First-principles data

BaSrZnSeO6 (F-43m) was studied in DFT-r2SCAN, where its volume equals 12.2 Å3/atom. Within DFT-HSE06, tellurium substituting for chlorine (TeCl) (site 2 of 2) in orthorhombic Cs2ZrI3Cl3 (Fmm2) (Te doping level: 16.7%) is found to have an a of 11.29 Å, a lattice constant b of 11.56 Å, a lattice constant c of 11.97 Å, an average distance from the dopant site to its nearest neighbor of 2.841 Å and a relative change in volume per atom of 3.739 %. Within DFT-PBEsol, nickel substituting for ruthenium (NiRu) in hexagonal TaMoRu3Pt3 (P-6m2) (1 in every 9 substituted) is found to have an energy of substitution of 0.01 eV. monoclinic Ca3Cu3Ga6SnSi2 (C2) was studied in DFT-r2SCAN, where its DOS near EF (about ±0.4 eV) equals 0.211 states/eV per atom and its ΔH_mix relative to CaCuGa2Si (Imm2) and CaCuGa2Sn (Imm2) equals 0.891 meV/atom. a trigonal FeCo3Pd2(11-20) slab (P3m1) (film 5.2 angstroms in thickness) was studied in DFT-r2SCAN, where its DOS near EF (about ±0.2 eV) equals 0.710 states/eV per atom, its electron spin polarization in an energy window around EF equals -52.17 % and its max. atomic spin moment ms equals 3.216 μB. Within DFT-PBEsol, orthorhombic Sr3Sn2O7 (Cmcm) is found to have a theoretical max. energy gap near EF of 2.449 eV and a theoretical gap between the highest occupied and lowest unoccupied levels of 2.449 eV. Within r²SCAN+rVV10, arsenic substituting for germanium (AsGe) (5-fold site) in tetragonal Y2CoNi4Ge3 (P-4m2) (1 in every 9 substituted) is found to have a DOS near EF (about ±0.4 eV) of 0.624 states/eV per atom, an electron spin polarization in an energy window around EF of -16.48 % and a max. atomic spin moment ms of 1.988 μB. A neutral lead vacancy defect (VPb) (next to 1 S) in monoclinic Pb4SSeTe2 (Pm) (32-atom cell, chemical potentials of the pure elements) was studied in DFT-PBEsol (remark: doubtful), where its formation energy equals 1.43 eV. rhombohedral ScInO (R-3m) was studied in r²SCAN-L, where its DOS near EF (about ±0.2 eV) equals 0.347 states/eV per atom. Within DFT-PBEsol, orthorhombic Ta3NbW5 (Imm2) is found to have a formation energy of -0.07 eV per atom. Strontium substituting for yttrium (SrY) in orthorhombic perovskite LaYO3 (1 in every 8 substituted) was studied in DFT-HSE06 (remark: doubtful: the k-mesh, or the interpolation on it, may be too coarse), where its theoretical max. energy gap near EF equals 5.990 eV and its theoretical gap between the highest occupied and lowest unoccupied levels equals 0.000 eV. a rhombohedral Hf2GaC(11-20) slab (R-3m) (film 9.8 angstroms in thickness) was studied in HSE12 (remark: doubtful: it includes the strain energy of another functional's geometry), where its surface energy σ equals 2.62 J/m². Within DFT-PBEsol, a B2 SmTl(1 1 0) slab (film 11.0 angstroms in thickness) (remark: doubtful: the cells may differ in a second way, such as a distortion that only some of them made, so their differences needn't come from the stated change) is found to have a work function φ of 3.07 eV. a tetragonal V8Au(1 0 0) slab (I4/mmm) (film 4.4 angstroms in thickness) was studied in DFT-HSE06 (remark: doubtful: it includes the strain energy of another functional's geometry), where its surface energy σ equals 3.01 J/m². orthorhombic Ti4TaV3Si8 (Pmm2) was studied in OFR2, where its DOS near EF (about ±0.4 eV) equals 0.599 states/eV per atom. Within Stillinger-Weber (force field), monoclinic CdHgZn2Te4 (Cm) is found to have a modulus of rigidity (Hill average) of 18.60 GPa, an E_VRH of 49.39 GPa, a νH of 0.328, a polycrystalline longitudinal sound velocity of 3.371 km/s, a transverse sound velocity vt of the polycrystalline aggregate of 1.706 km/s and an elastic Debye temperature θD of 181.2 K. Within DD-r²SCANH, orthorhombic Na2SnCl4 (Cmmm) is found to have a theoretical electronic band gap of 5.04 eV. Within DFT (LDA), W3TaMo2Al2 (Pmm2) is found to have a volume of 15.2 Å3/atom. Within optB88-vdW, tetragonal BaMn2PAs (I4mm) is found to have a total magnetic moment per atom of 0.60 μB/atom. tetragonal Pd3Ni (P4/mmm) was studied in DFT-r2SCAN, where its a equals 2.748 Å and its lattice constant c equals 7.386 Å. Within DFT-r2SCAN, a neutral niobium interstitial (Nb_{i}) in hexagonal LaNbSi3 (P63/mmc) (30-atom cell, chemical potentials of the pure elements) is found to have a formation energy of 4.19 eV. Within DFT-HSE06, the (001) surface of GaTaO4 (C2/m) (6.4 Å film) is found to have an electron affinity (EA) of 2.39 eV. triclinic Ni3AuSn2Sb (P1) was studied in DFT-r2SCAN, where its DOS near EF (about ±0.4 eV) equals 0.465 states/eV per atom. Within DFT-HSE06, aluminum substituting for gallium (AlGa) in delafossite CuGaO2 (R-3m) (Al doping level: 25%) is found to have a theoretical max. energy gap near EF of 2.700 eV and a theoretical gap between the highest occupied and lowest unoccupied levels of 2.700 eV. Experiment gives undoped CuGaO2 (R-3m) a band gap of 2.55 eV (powder, optical absorption).